## (100)-oriented β-Ga2O3 surface (space group C2/m, monoclinic), 12.1 Å thick layer
PBE results
electron affinity: 5.0 eV
experiment: electron affinity 4 eV (single crystal, (100) face, photoemission spectroscopy)

## (100)-oriented NbO5Ta surface (space group Pmn2_1, orthorhombic), 9.6 Å thick layer
r²SCAN results
electron affinity: 4.0 eV